At the r2SCAN level, Sc3AsS3 (Pc, no. 7) shows a G of 46 GPa and an elastic modulus (E) of 113 GPa. At the r2SCAN level, Ti3RuPd4 (P4/mmm, no. 123) shows an E_f of -0.7 eV per atom. According to DD-r2SCANH with spin-orbit coupling, rhombohedral barium titanate has a DD-r²SCANH direct–fundamental gap difference Eg,dir − Eg of 0.31 eV. In the lab, TiF4 (amorphous) shows a formation enthalpy of -1649.3 kJ/mol (298 K). According to r2SCAN+U, titanium tetrafluoride (TiF4) (I4/mmm, no. 139) has an E_f of -3.5 eV per atom. In experiments on MnRhAs (P-62m), the volume is 15.02 Å³/atom (diffraction). At the PBE level, MnRhAs (P4/nmm, no. 129) shows a mean atomic volume of 15 A^3/atom. At the PBE level, NpPdAuGe2 (I-4m2, no. 119) shows an E_f of -0.3 eV per atom. At the r2SCAN level, LaNi3 (R-3m, no. 166) (remark: the magnetic order is undecided) shows a maximum magnetic moment on an individual atom of 0.19 μ_B, a saturation magnetisation μ_0M_s of 0.06 T, a magnitude of the spin polarization at the Fermi level of 53 % and an E(lowest non-FM order) − E(FM) of 0.0 meV per magnetic atom. At the r2SCAN level, BaCo2P4 (I4/mmm) shows a mean atomic volume of 17 A^3/atom. According to r2SCAN, LuSc2Pt4In (P4/mmm) has a net spin moment of 0.0 μ_B/atom. According to r2SCAN+rVV10, Tl2Zn3Se4 (Ibam, no. 72) has a calculated smallest direct band-gap energy Eg,dir of 1.60 eV. According to mBJ, CsCuO (I4/mmm, no. 139) has a calculated difference between the lowest direct gap and the fundamental band gap in mBJ of 0.00 eV. Experimentally, AsSeI (P21/c) has a volume of 30.09 Å³/atom (diffraction). At the PBE level, AsSeI (P2_1/m, no. 11) shows a mean atomic volume of 35 A^3/atom. At the r2SCAN level, Na2ZrSnS4 (Cmmm, no. 65) shows a crystal density of 3.75 g/cc, an E_compound − E_competing phases of 147 meV per atom and a cohesive energy Ec of 4.13 eV per atom. According to PBE, Eu2Zn2P3 (C2/m, no. 12) has a net spin moment of 2.0 μ_B/atom. At the r2SCAN+rVV10 level, CsKPt (P6_3/mmc, no. 194) shows an E_f of 0.0 eV per atom. In experiments on Mn0.5Cr0.5O2 (alloy, orthorhombically distorted rutile, CaCl2 type, Pnnm), the saturation moment per atom is 0.107 μB. According to r2SCAN+U, manganese chromate (MnCrO4) (Pca2_1, no. 29) has a maximum magnetic moment on an individual atom of 2.68 μ_B, a saturation magnetisation μ_0M_s of 0.99 T and an E(lowest non-FM order) − E(FM) of 15.7 meV per magnetic atom.